Simulation summary

DFT (LDA) run on ZrTa3Si4 (Pmm2) finished: enthalpy of formation = -0.36 eV/atom
PBE+D3(BJ) run on W2S3Se (P-6m2) finished: enthalpy of formation = -0.84 eV/atom
HSE06@PBE run on HT-clinoenstatite magnesium metasilicate finished: calculated E_g (direct) = 6.875 eV; vs experiment: MgSiO3 (enstatite, Pbca): band gap 8.8 eV (300 K, normal-incidence specular reflectance)
mBJ run on BiScO3 (bismuth scandium oxide) (R3c), -1.5% biaxial strain in (0001), no Poisson relaxation finished: m_e* = 0.71 m0
DFT (r2SCAN) run on PtPdTe4 (P21/c), uniaxially strained by -2.4% along [001] finished: d_max from Te to its first coordination shell = 3.054 Å, average lateral strain = 0.826 %
DFT (PBE) run on MgO2 (Fm-3m) finished: density = 3.063 g cm⁻³, average distance from each atom to its closest neighbor = 2.148 Å, a = 4.961 Å, shortest Mg–X distance (X any atom) = 2.148 Å; vs experiment: MgO2 (Pa-3): density 3.3 g/cm³
SCAN run on AgIn (P3m1), uniaxially strained by -0.8% along [0001] (remark: doubtful) finished: near-Fermi-level density of states (DOS, window half-width ≈ 0.2 eV) = 0.297 states/eV per atom
PBE+D3(BJ) run on P (elemental phosphorus) (Cmce), +2.4% biaxial strain in (010), no Poisson relaxation finished: near-Fermi-level density of states (DOS, window half-width ≈ 0.2 eV) = 0.037 states/eV per atom, energy relative to the unstrained structure = 9.837 meV atom⁻¹, average in-plane stress (tensile positive) = 3.570 GPa
PET-OMat-S (machine-learned potential) run on Na3SI (R3m) finished: total energy with respect to the Pm-3m structure = -0.02 meV atom⁻¹
r2SCAN+D4 run on InGaSSe (P-6m2), +1.5% biaxial strain in (0001), no Poisson relaxation finished: energy relative to the unstrained structure = 4.012 meV atom⁻¹, average in-plane stress (tensile positive) = 1.621 GPa
DFT (LDA) run on WRe3O12 (Pmm2) finished: enthalpy of formation = -1.92 eV/atom
GFN1-xTB (tight binding) run on WS2 (tungsten disulphide) (P63/mmc), +3% biaxial strain in (0001), no Poisson relaxation finished: calculated band gap E_g = 1.22 eV; vs experiment: unstrained WS2 (2H, P63/mmc): band gap 1.3 eV (bulk)
DFT (PBEsol) run on Hf2Zr4CB5 (P3m1), -3% uniaxial strain along [0001] finished: near-Fermi-level density of states (DOS, window half-width ≈ 0.4 eV) = 0.503 states/eV per atom, energy relative to the unstrained structure = 7.364 meV atom⁻¹, axial stress under uniaxial loading (tensile positive) = -5.371 GPa
DFT (PBEsol) run on Ga4NPAs2 (Amm2) (remark: doubtful) finished: near-Fermi-level density of states (DOS, window half-width ≈ 0.4 eV) = 0.111 states/eV per atom
DFT (PBE) run on GdScO3 (Pnma), -0.5% biaxial strain in the (001) plane finished: net magnetic moment μ = 1.40 Bohr magnetons per atom
DFT (PBEsol) run on AgCoO2 (R-3m) finished: density = 7.966 g cm⁻³, average distance from each atom to its closest neighbor = 2.074 Å, a = 2.801 Å, cell length c = 18.30 Å, mean distance d_avg of the 6 nearest atoms from the Ag site = 2.629 Å; vs experiment: a = 2.873, c = 18.336 Å (3-layer polytype, powder)